Calculated properties

Q: What does HSE06 hybrid DFT give for the cesium lead oxide Cs2PbO2 [P-1]?
A: The calculated energy gap is 2.69 eV.

Task: estimate the HSE06 hybrid DFT result for fergusonite DyNbO4 (remark: 4f levels left out).
Answer: calculated energy gap 5.27 eV
As measured, DyNbO4 (C2/c) has a band gap of 4.93 eV (monoclinic fergusonite, powder, UV-vis diffuse reflectance).